Calculated properties

r²SCAN predicts that the rhombohedral ScNi$_6$Ge$_4$ (10$\bar{1}$7) surface in R$\bar{3}$m, rhombohedral has a surface energy σ of 1.34 J/m2.
r²SCAN predicts that LiMgPdSn-type TiFeCoAl has a modulus of rigidity (G) of 149 GPa and an E-modulus of 361 GPa.
G0W0 with spin-orbit coupling gives Sr2TaN3 in C2/c a calculated band-gap energy of 3.79 eV.
r²SCAN+rVV10 gives orthorhombic CdGe$_2$Te$_3$ in Immm, orthorhombic a formation energy of -0.15 eV per atom.
r²SCAN gives O′3-Na$_3$Ni$_2$SbO$_6$ a magnetic moment of 0.00 Bohr magnetons per atom.
r²SCAN+rVV10 predicts that rhombohedral KGdTe$_2$ in R$\bar{3}$m, rhombohedral has a cell volume per atom of 35.5 Å3/atom. In experiments on KGdTe2 (R-3m), the volume is 35.66 Å³/atom (diffraction).
r²SCAN+rVV10 predicts that hexagonal Hf$_4$SnC$_3$ in P6$_3$/mmc, hexagonal has a modulus of rigidity (G) of 136 GPa and an E-modulus of 328 GPa.
r²SCAN, from the Fermi surface predicts that orthorhombic ThFeAl$_4$ in Pmma, orthorhombic has an average plasma frequency of 1.80 eV.